DFT results

compound & symmetry & system & method & remark & mean atomic volume [Å³ per atom] & measured \\
\hline
MgCdSi2SbAs3 & P1, No. 1 & - & DFT-PBEsol & - & 24.9 & - \\
ZrNbAl2Ga2 & Imm2, No. 44 & - & DFT (LDA) & - & 15.7 & - \\
RuAl2 & I4/mmm, No. 139 & - & DFT-PBEsol & - & 13.7 & - \\
3R-molybdenum diselenide & R3m, No. 160 & [1-100] axis strained uniaxially by +1% & rVV10 & - & 21.4 & - \\
Ge8SSe3Te4 & R-3m, No. 166 & - & GAM & - & 27.0 & - \\
CsKHgSe2 & I-4m2 & - & DFT-r2SCAN & - & 34.7 & - \\
NiPt3Si8 & Pm-3m, No. 221 & - & r²SCAN+rVV10 & - & 15.2 & - \\
NaLaSe2 & R-3m, No. 166 & - & PET-MAD-S 1.6 (machine-learned potential) & - & 28.2 & - \\
MoCo6Ga & P4/mmm, No. 123 & - & DFT-PBEsol & - & 10.9 & - \\
InGa4PAs4 & R3m, No. 160 & - & GFN1-xTB (tight binding) & - & 24.0 & - \\
Be2MgCdSe4 & I-4, No. 82 & - & DFT-PBEsol & - & 21.3 & - \\
CdZnSeTe & I2_12_12_1, No. 24 & pressure: 6 GPa & DFT-HSE06 & - & 26.2 & - \\
Ti2Cr & Cmcm, No. 63 & pressure: 2 GPa & DFT-HSE06 & - & 14.9 & - \\
Sc2In2N & R-3m, No. 166 & - & DFT-r2SCAN & - & 19.0 & - \\
ZnZrRuRh & F-43m, No. 216 & - & HSEsol & - & 14.9 & - \\
Mg3Sc4Zr & P4/mmm, No. 123 & - & DFT-r2SCAN & - & 23.6 & - \\
Y5Ta2O12 & C2/m, No. 12 & - & DFT-r2SCAN & - & 13.4 & - \\
PdCdF6 & R-3, No. 148 & - & DFT (LDA) & - & 12.5 & volume = 13.40 Å³/atom (diffraction) \\
Co3InC & Pm-3m & - & DFT-r2SCAN & doubtful: the cells may be in different spin or electronic states, so their differences needn't come from the stated change & 10.9 & - \\
BiSbSSe2 & P3m1, No. 156 & - & PET-OMAD-S+D3(BJ) (machine-learned potential) & - & 25.2 & - \\
InGa3As4 & R3m, No. 160 & - & DFT (LDA) & - & 23.6 & - \\
MgZnO2 & C2/m, No. 12 & - & PET-MAD-S 1.6 (machine-learned potential) & - & 9.5 & - \\
LaCo2B2 & I4/mmm & at 12 GPa & DFT-r2SCAN & - & 12.3 & - \\
Be3HgZn2Te6 & P3m1 & - & DFT-PBEsol & - & 25.9 & - \\
cesium hydrosulfide & I4mm, No. 107 & - & PBE0 & - & 34.2 & - \\
indium monosulfide & R-3m, No. 166 & - & r²SCAN+D3(BJ)-ATM & - & 26.7 & InS (Pnnm): volume = 23.29 Å³/atom (diffraction) \\
GaHCl & I4/mmm, No. 139 & - & DFT-PBEsol & doubtful: two programs disagree under PBEsol & 23.9 & - \\
NaBa2TlI6 & R3, No. 146 & - & DFT-PBEsol & - & 46.7 & - \\
SbS2 & C2/m, No. 12 & +0.5% biaxial strain parallel to (001) & r²SCAN+D3(BJ) & - & 23.4 & - \\
AsNO & Cc, No. 9 & - & DFT-HSE06 & - & 15.2 & - \\
Cd2HgTe3 & P3m1 & - & Stillinger-Weber (force field) & - & 33.9 & - \\
Sc3IrRuTl & I4/mmm & - & SG4 & - & 18.2 & - \\